Simulation summary

YRu6P4 [P-6m2] / r2SCAN / volume: 13.9 Å3/atom
MgCd4Se5 [R3m], -2.4% biaxial strain in the (0001) plane / HSE06 (remark: without LO-TO splitting) / ω_max(Γ): 310 cm-1
HgCu4 [I4/m], +2% uniaxial strain along [110], other dimensions held / r2SCAN (remark: without LO-TO splitting) / ω_max(Γ): 188 cm-1
chalcopyrite silver gallium selenide, +1.6% uniaxial strain along [110] / GLLB-SC / theoretical bandgap: 1.11 eV; vs observed: unstrained AgGaSe2 (chalcopyrite, I-42d): band gap = 1.83 eV (300 K)
LiSnP [P3m1] / LDA (remark: doubtful: the gap is so narrow that the bands may be inverted) / m_h* (harmonic average over directions): 0.419 m0
Sr2RhZn [R3m] / HSE06 / theoretical bandgap: 0.00 eV
Pt5Au [P4/mmm], +2.4% biaxial strain in the (001) plane / SevenNet-0 (machine-learned potential) / elastic strain energy: 5.053 meV atom⁻¹ / average in-plane stress (tensile positive): 1.907 GPa
CoZn2Al6 [P-62m] / PBEsol / DOS near E_F (about ±0.2 eV): 0.396 states/eV per atom
ZrTi2Te6 [P-31m] / HSE06 / DOS near E_F (about ±0.2 eV): 0.261 states/eV per atom
LaYO3 [R-3] / PBEsol / static dielectric constant: 19.1; vs observed: LaYO3 (Pnma): static permittivity = 29 (film, La2O3 and Y2O3 combined 1:1)
BiSb3SeTe5 [R3m] / r2SCAN+D3(BJ) (remark: without LO-TO splitting) / ω_max(Γ): 177 cm-1
Ba2Bi2O2Te3 [C2/m] / r2SCAN-L / m_h* (harmonic average over directions): 0.371 m0
InGa2AlAs4 [C2/m] / MACE-MPA-0 (machine-learned potential) / minimum optical phonon frequency ω_min at the Γ point (imaginary modes negative): 57.60 cm-1
MgGeAs2 (magnesium germanium arsenide) [Pna2_1] / PET-MAD-S 1.6 (machine-learned potential) / minimum optical phonon frequency ω_min at the Γ point (imaginary modes negative): 56.47 cm-1
zinc-blende gallium nitride [F-43m] / r2SCAN / volume: 11.4 Å3/atom; vs observed: GaN (P63mc): volume = 11.52 Å³/atom (diffraction)
Sn6SiO8 [F-43m], +2.25% shear strain between [110] and [001] / PBEsol (remark: doubtful: the cells may differ in a second way, such as a distortion that only some of them made, so their differences needn't come from the stated change) / directionally averaged long-wavelength refractive index: 2.392